DFT results

As measured, YIr2 (Fd-3m) has a volume of 17.75 Å³/atom (diffraction). We ran r²SCANh on cubic Laves phase YIr₂ and found that its volume is 17.7 Å^3/atom.